First-principles data

compound & space group & experiment & functional & remark & theoretical E$_g$ [eV] \\
\hline
1T-ZrS$_2$ & - & band gap = 1.82 eV & r2SCAN0 & - & 2.82 \\
rock-salt RbCl & - & band gap = 8.2 eV (rocksalt, 80 K, direct, Γ15(3/2)-Γ1 interband threshold, optical absorption) & vdW-DF2 & - & 4.47 \\
zircon-type YPO$_4$ & - & optical gap = 8.55 eV (powder, 7 K, exciton peak in VUV luminescence excitation spectrum) & HSE06 & - & 7.83 \\
VCl3 & R-3 & VCl3 (R-3): band gap = 2.08 eV (film, 1 layer, 4.3 K, scanning tunnelling spectroscopy) & AM05 & it relaxed far from the starting structure & 0.00 \\